Simulation summary

[HSE06] Ba₁₀LaEu (No. 139): near-Fermi-level density of states (DOS, window half-width ≈ 0.4 eV) = 1.186 states/eV per atom, near-EF spin polarization = -2.87 %, largest on-site spin moment = 7.197 Bohr magnetons
[PBEsol] ordered AlTa₀.₅Nb₀.₅O₄ (No. 71): average volume per atom = 10.3 A^3/atom
[r2SCAN] VTa₂Mo (No. 123): resistivity–mean free path product in the basal plane = 5.114 10⁻¹⁶ Ω m², ρλ along the c-axis = 5.355 10⁻¹⁶ Ω m²
[OFR2] MgPt₆Sn (No. 123): near-Fermi-level density of states (DOS, window half-width ≈ 0.2 eV) = 0.683 states/eV per atom
[SOGGA] theta-TaN (P-6m2): average volume per atom = 10.6 A^3/atom; vs experiment: volume 10.78 Å³/atom (diffraction)
[r2SCAN] Rh₂IrSb (No. 139) (remark: without LO-TO splitting): highest optical phonon frequency at Γ = 199 1/cm
[rMS-RPBEl] Pb₃ZnS₃Te (No. 6) (remark: doubtful): hole effective mass mh* harmonically averaged over directions = 1.199 m_0
[PBEsol] Ni₇Al (No. 139), +1.5% biaxial strain in the (100) plane, other dimensions held (remark: without LO-TO splitting): highest optical phonon frequency at Γ = 327 1/cm